DFT results

With MN12-SX, we obtain for As4 Be1 Ge2 Zn1 [I4̄] (uniaxial strain ε = +0.5% along [110]) a theoretical band gap of 0.98 eV. With HISS+SOC, we obtain for Au2 Pt1 [P3̄m1] a theoretical band gap of 0.00 eV. Calculations on Mg2ZnHgS4 [P-42m] with HLE16 yield a theoretical band gap of 2.80 eV. With HSE06 hybrid DFT, we obtain for Ru4C2SSe [P-6m2] a theoretical band gap of 0.00 eV. Calculations on Al2 Mg1 Se4 [P4̄2m] with TASK yield a theoretical band gap of 3.89 eV. Calculations on VP [P-6m2] with LAK yield a theoretical band gap of 0.00 eV. Calculations on Al2 Sc3 Zn1 [P4/mmm] (+1.5% (110) biaxial strain) with HSEsol yield a theoretical band gap of 0.00 eV. With M08-SO, we obtain for F1 S1 Y1 [Pnma] ((001) in-plane biaxial strain of -3%, no out-of-plane cell relaxation) a theoretical band gap of 6.22 eV. Calculations on Br1 F2 Na1 [P6₃/mmc] with r2SCAN meta-GGA yield a theoretical band gap of 1.96 eV. Calculations on Nb1 Sn1 Zr1 [I4/mmm] with r2SCAN meta-GGA yield a theoretical band gap of 0.00 eV. With GLLB-SC, we obtain for Au1 Cu1 Ga2 O4 [P6̄m2] (P = 4 GPa) a theoretical band gap of 0.96 eV. With rVV10, we obtain for α-NSe a theoretical band gap of 1.42 eV. With WC, we obtain for ordered CdS₀.₅Te₀.₅ [P4̄m2] (uniaxial strain ε = +3.6% along [100]) a theoretical band gap of 0.36 eV. With HLE16, we obtain for monoclinic Cu₂GeS₃ a theoretical band gap of 0.80 eV. As measured, it has a band gap of 1.59 eV (exciton photoluminescence). With DFT-LDA, we obtain for B1 Mn2 [I4/mcm] (P = 8 GPa) a theoretical band gap of 0.00 eV. When B1 Mn2 (phase not stated) at ambient pressure is measured, the band gap is 0 eV (a metal, no gap). Calculations on ordered Si₀.₅Ge₀.₅ [P4₃22] (uniaxial strain ε = +2.4% along [001]) with HSEsol yield a theoretical band gap of 0.87 eV. When Si0.5Ge0.5 (alloy, amorphous) is measured, the optical gap is 1.43 eV (film, hydrogenated a-Si,Ge:H, about 50 at.% Ge, magnetron sputtered, Tauc plot). With HSE06 hybrid DFT, we obtain for Au3 Cs1 Rb2 Sb2 [R3̄m] a theoretical band gap of 1.61 eV. With DFT-LDA, we obtain for Bi1 Br1 Cd1 S2 [C2/m] a theoretical band gap of 1.60 eV. With MVS, we obtain for In1 P1 Sr1 [P3m1] (constrained to the SrInAs lattice) a theoretical band gap of 0.76 eV. Calculations on Ba2V2O7 [C2/m] with PBEsol0 yield a theoretical band gap of 5.61 eV. Experiment gives Ba2V2O7 (P-1) a band gap of 3.09 eV (powder, UV-visible absorption edge). With HSE06 hybrid DFT, we obtain for Na1 Nb1 S3 [Amm2] a theoretical band gap of 0.15 eV. Calculations on Rb4H2O2BrCl [Pm] with r2SCAN meta-GGA yield a theoretical band gap of 4.08 eV. Calculations on Al1 Ga2 Ir2 Ni1 Ti3 [Amm2] with HISS yield a theoretical band gap of 0.00 eV. With DD-r2SCANH, we obtain for Al1 O4 W1 [C2/m] ((001) in-plane biaxial strain of +2%, no out-of-plane cell relaxation) a theoretical band gap of 2.76 eV. With r2SCAN+D3(BJ)-ATM, we obtain for Zr3V2Zn [P4/mmm] (remark: not the ground state; doubtful) a theoretical band gap of 0.00 eV. Calculations on Al4 Ga1 In1 Pd4 [C2/m] (P = 3 GPa) with HISS yield a theoretical band gap of 0.00 eV. With HSE06 hybrid DFT, we obtain for As1 C1 Mg1 Sc2 [P4/mmm] (constrained to the MgSc₂CSb lattice) a theoretical band gap of 0.00 eV. Calculations on Co1 Pd3 [P4/mmm] with HSE06 hybrid DFT yield a theoretical band gap of 0.00 eV. Calculations on As3 Cs2 Mg4 Na2 Sb1 [I4mm] (-1.2% (001) biaxial strain) with WC yield a theoretical band gap of 0.92 eV. With HSE06 hybrid DFT, we obtain for Al1 Li1 S2 [I4̄2d] a theoretical band gap of 4.61 eV. Calculations on spinel CdIn₂O₄ (-1.2% (111) biaxial strain) with DD-RSH-CAM yield a theoretical band gap of 3.74 eV. Calculations on Ba1 O3 [Aea2] with AM05 yield a theoretical band gap of 2.44 eV.